{"formula": "TiPTe", "sg": "No. 71", "case": "on the lattice of TiPSe", "xc": "HISS+SOC", "calculated electronic band gap [eV]": 0.00}
{"formula": "Y2C electride", "sg": "No. 166", "case": "-1.6% biaxial strain in the (0001) plane", "xc": "HSE12s", "calculated electronic band gap [eV]": 0.00, "measured": "unstrained Y2C (R-3m): band gap 0 eV (metallic, no gap)"}
{"formula": "Ni6AlSi", "sg": "No. 123", "xc": "HSE06", "calculated electronic band gap [eV]": 0.00}
{"formula": "Nb2C", "sg": "No. 164", "case": "+2.4% biaxial strain in the (10-10) plane", "xc": "LAK", "calculated electronic band gap [eV]": 0.00, "measured": "unstrained NbC0.5 (alloy, orthorhombic): band gap 0 eV (a metal, no gap)"}
{"formula": "SrCaAl4Pt2Pb2", "sg": "No. 38", "xc": "N12", "calculated electronic band gap [eV]": 0.00}
{"formula": "cubic perovskite RbTaO3", "case": "on the lattice of KTaO3", "xc": "HSE06", "calculated electronic band gap [eV]": 3.43}
{"formula": "RbNaZn2As2", "sg": "No. 164", "xc": "PBEsol", "calculated electronic band gap [eV]": 0.38}
{"formula": "MnRh2Ga", "sg": "No. 225", "case": "+0.75% uniaxial strain along [001]", "xc": "HSEsol", "calculated electronic band gap [eV]": 0.00}
{"formula": "Y2O2Se", "sg": "No. 164", "case": "+3.6% biaxial strain in the (0001) plane", "xc": "HSE06", "calculated electronic band gap [eV]": 3.49}
{"formula": "MoFe2Al", "sg": "No. 225", "xc": "r2SCAN+SOC", "remark": "not the ground state; doubtful", "calculated electronic band gap [eV]": 0.00}
{"formula": "La4In2O", "sg": "No. 139", "xc": "HSE03", "calculated electronic band gap [eV]": 0.00}
{"formula": "ZrSi3C4", "sg": "No. 115", "xc": "evGW@r2SCAN", "calculated electronic band gap [eV]": 1.23}
{"formula": "Mg2Bi3As", "sg": "No. 5", "case": "on the lattice of Mg2Sb3As", "xc": "HSEsol+SOC", "calculated electronic band gap [eV]": 0.16}
{"formula": "HfZrTi8Mn2", "sg": "P-1", "xc": "HSE06", "calculated electronic band gap [eV]": 0.00}
{"formula": "Ti2MoNbC4", "sg": "No. 99", "xc": "HSE06", "calculated electronic band gap [eV]": 0.00}
{"formula": "stishovite (SiO2)", "sg": "No. 136", "case": "-3% uniaxial strain along [100], other dimensions held", "xc": "HSE06", "calculated electronic band gap [eV]": 8.14, "measured": "unstrained SiO2 (P42/mnm): optical gap 8.75 eV (single crystal, 290 K, optical absorption threshold)"}
{"formula": "WMo2Se2Te4", "sg": "P-6m2", "xc": "DD-PBE0", "calculated electronic band gap [eV]": 0.84}
{"formula": "Ga3AlPAs3", "sg": "No. 160", "case": "+1.2% biaxial strain in the (11-20) plane", "xc": "HSE06", "calculated electronic band gap [eV]": 1.61}
{"formula": "Zr2Cu2GeSiSb2", "sg": "No. 115", "case": "on the lattice of Zr2Cu2GeSiAs2", "xc": "MN12-SX", "calculated electronic band gap [eV]": 0.00}
{"formula": "B6AlP5As2", "sg": "No. 160", "xc": "HSE12", "calculated electronic band gap [eV]": 0.00}
{"formula": "B19 WIr", "case": "-0.8% biaxial strain in the (001) plane", "xc": "LDA", "calculated electronic band gap [eV]": 0.00}
{"formula": "Ca2In2I5Cl", "sg": "Amm2", "xc": "vdW-DF-cx", "calculated electronic band gap [eV]": 2.82}
{"formula": "LaCO", "sg": "No. 12", "xc": "optPBE-vdW", "calculated electronic band gap [eV]": 3.00}
{"formula": "Rh2Ni3", "sg": "No. 71", "case": "-0.5% biaxial strain in the (100) plane", "xc": "r2SCAN+rVV10", "calculated electronic band gap [eV]": 0.00}